First-principles data

1. InAlS2 (Cm): PET-OMAD-S (machine-learned potential) (remark: without LO-TO splitting) highest phonon wavenumber at q = 0 (without LO–TO splitting) 496 cm⁻¹
2. Ta3Ni (Pm-3n): PET-OMat-S (machine-learned potential) bulk modulus 192 GPa
3. C3H3BrN2O3 (P21/m): rVV10 (remark: doubtful) hole effective mass mh* harmonically averaged over directions 2.890 m₀
4. nickel disulphide (NiS2) (P-3m1): LDA (remark: doubtful: it relaxed to a cell whose proportions differ from the given one's by over 8%) bulk modulus 92 GPa; vs experimental value: NiS2 (vaesite, Pa-3): bulk modulus = 109 GPa (isothermal, linear P-V fit to 4 GPa, static compression)
5. V2Cr3Ru (R-3m): PBEsol net magnetization 0.08 Bohr magnetons per atom
6. CaSi2O5 (Cmcm): PBEsol cell volume per atom 12.7 A^3/atom; vs experimental value: CaSi2O5 (C2/c): volume = 10.00 Å³/atom (diffraction)
7. CdZn2HgTe4 (I-4): HSE06 calculated E_gap 1.33 eV
8. FeNi4Cd3 (P4/mmm): r²SCAN net magnetization 0.53 Bohr magnetons per atom
9. Sr3Lu2O5Te (P4/mmm): PBEsol calculated E_gap 2.12 eV
10. GdCu2 (Imma), -1.5% biaxial strain in the (001) plane: HSE06 net magnetization 2.48 Bohr magnetons per atom
11. Mn2CoSi (F-43m): r²SCAN crystallographic density Dx 6.648 g/cm^3, mean nearest-neighbour distance 2.518 Å, unit-cell edge length a 5.816 Å, average of the 8 shortest interatomic distances from the Si site 2.518 Å
12. Sn3S2Se (C2/c): r²SCAN cell volume per atom 25.4 A^3/atom
13. Fe3As2O8 (P-1), -2% biaxial strain in the (001) plane: HISS maximum spin magnetic moment on a single atom 3.548 μ_B
14. Sc3In (Pm-3m): vdW-DF2 calculated E_gap 0.00 eV
15. manganese disulphide (MnS2) (P63mc), spins up-up-down-down: rev-vdW-DF2 mean nearest-neighbour distance 2.322 Å
16. Ta4Ge3P (R-3m): r²SCAN cell volume per atom 17.4 A^3/atom